Simulation summary

compound	symmetry	case	theory	remark	basal-plane ρ_e-ph at 300 K [μΩ-cm]	phonon resistivity ρ_ph parallel to c at T = 300 K [μΩ-cm]	dimensionless electron–phonon coupling λ_el-ph	electron mean free path at 300 K [nm]	expt.
B2 CoAl	-	+2.25% equibiaxial strain in (111)	DFT-PBEsol	-	4.378	4.185	0.069	56.85	unstrained CoAl (Pm-3m): resistivity = 14 μΩ cm (295 K); unstrained CoAl (Pm-3m): resistivity = 16.6 μΩ cm
Hf2Si	I4/mcm	-	DFT-PBEsol	-	34.05	13.56	0.248	9.328	-
γ-MoC	-	-	DFT-PBEsol	-	7.250	8.526	0.174	23.27	MoC (fcc, Fm-3m): resistivity = 49 μΩ cm; MoC (hexagonal): resistivity = 50 μΩ cm; MoC (phase not stated): electron–phonon coupling constant = 0.67
V	No. 229	+1% biaxial strain parallel to (001), zero out-of-plane strain	DFT-r2SCAN	doubtful	32.53	32.18	1.903	1.278	unstrained V (Im-3m): resistivity = 19.9 μΩ cm (295 K, ideal, residual resistivity subtracted), electron–phonon coupling constant = 0.6 (empirical, from tunnelling or Tc measurements); unstrained V (bcc, Im-3m): resistivity = 20 μΩ cm (298 K)
HfZrTiN3	No. 107	-	DFT-PBEsol	-	20.09	41.04	0.845	3.820	-
WMoCAl	No. 156	at the lattice parameters of WMoCSi	DFT-r2SCAN	-	28.48	62.85	0.544	3.672	-
NbSiAs	No. 129	+2% biaxial strain parallel to (001), zero out-of-plane strain	DFT-PBEsol	doubtful	46.51	53.97	0.178	10.68	unstrained NbSiAs (P4/nmm): resistivity = 410 μΩ cm (300 K)
CuRu3	No. 123	-	DFT-r2SCAN	-	17.37	35.33	0.883	2.704	-